Calculated properties

DFT (LDA) run on TiSn₂Se₆ [R-3] finished: average DOS within approximately ±0.2 eV of the Fermi level = 0.426 states/eV per atom
optB88-vdW run on Ta₅Nb₄ [Fmmm], uniaxial strain ∥ [010]: -0.75% finished: average DOS within approximately ±0.2 eV of the Fermi level = 1.429 states/eV per atom
MN15-L run on L12 Fe3Ga [Pm-3m] finished: average DOS within approximately ±0.2 eV of the Fermi level = 0.611 states/eV per atom, Fermi-surface average of vF = 3.552 10⁵ m/s, spin polarization P close to the Fermi level = -49.13 %, maximum local spin moment = 2.739 μ_B [measured: Fe3Ga (Fm-3m): ordered moment = 1.7 μB (for Fe)]
r2SCAN+SOC run on Ag₉Li [Pmmm], same cell size and shape as Ag₉Cu (remark: doubtful: the k-mesh, or the interpolation on it, may be too coarse) finished: average DOS within approximately ±0.2 eV of the Fermi level = 0.249 states/eV per atom
DFT-PBEsol run on VAu5Ag2 [I4/mmm] finished: average DOS within approximately ±0.2 eV of the Fermi level = 0.697 states/eV per atom, spin polarization P close to the Fermi level = 51.44 %, maximum local spin moment = 2.146 μ_B, μ_orb of the most magnetic element = 0.077 μ_B, G_Hill = 39.61 GPa, Hill-averaged Young's modulus = 109.5 GPa
DFT-PBEsol run on MnNiSb₂ [P-3m1] (remark: not the ground state) finished: average DOS within approximately ±0.2 eV of the Fermi level = 0.715 states/eV per atom, Fermi-surface average of vF = 4.313 10⁵ m/s, spin polarization P close to the Fermi level = -32.70 %, G_Hill = 46.74 GPa, Hill-averaged Young's modulus = 121.1 GPa, elastic stiffness constant C11 = 138.5 GPa
DFT-PBEsol run on V₆WMo [P4/mmm] finished: average DOS within approximately ±0.2 eV of the Fermi level = 1.403 states/eV per atom
TM run on Co₃IrNi₂ [P2/m] finished: average DOS within approximately ±0.2 eV of the Fermi level = 1.074 states/eV per atom, spin polarization P close to the Fermi level = -53.13 %, maximum local spin moment = 1.759 μ_B
TASK run on IrCoPb₂ [P4/mmm] finished: average DOS within approximately ±0.2 eV of the Fermi level = 0.493 states/eV per atom, Fermi-surface average of vF = 5.090 10⁵ m/s, spin polarization P close to the Fermi level = -19.75 %, maximum local spin moment = 1.862 μ_B
DFT-r2SCAN run on Ti₄N₅ [C2/m] finished: average DOS within approximately ±0.2 eV of the Fermi level = 0.227 states/eV per atom
LDA (VWN) run on Sc₅RuPd₄ [P4/mmm] finished: average DOS within approximately ±0.2 eV of the Fermi level = 0.534 states/eV per atom
DFT (LDA) run on Hf₂MoS₆ [R-3], pressurized to 2 GPa (remark: doubtful) finished: average DOS within approximately ±0.2 eV of the Fermi level = 0.641 states/eV per atom
DFT-PBEsol run on Fe₂MnPdNi₄ [P4/mmm] finished: average DOS within approximately ±0.2 eV of the Fermi level = 1.053 states/eV per atom, spin polarization P close to the Fermi level = -10.85 %, maximum local spin moment = 2.964 μ_B, MCA energy (positive for easy-axis anisotropy) = 0.040 meV atom⁻¹, MCA energy density (+ easy axis, − easy plane) = 0.570 MJ/m³, μ_orb of the most magnetic element = 0.062 μ_B
DFT-PBEsol run on MgHf₂B₆ [P6/mmm] finished: average DOS within approximately ±0.2 eV of the Fermi level = 0.160 states/eV per atom
DFT-PBEsol run on LaPdP [P6₃/mmc] finished: average DOS within approximately ±0.2 eV of the Fermi level = 0.325 states/eV per atom, G_Hill = 48.59 GPa, Hill-averaged Young's modulus = 127.7 GPa, elastic stiffness constant C11 = 208.9 GPa, elastic stiffness constant C12 = 97.95 GPa, elastic stiffness constant C13 = 76.20 GPa
DFT-HSE06 run on ScPdSn [P-62m] finished: average DOS within approximately ±0.2 eV of the Fermi level = 0.216 states/eV per atom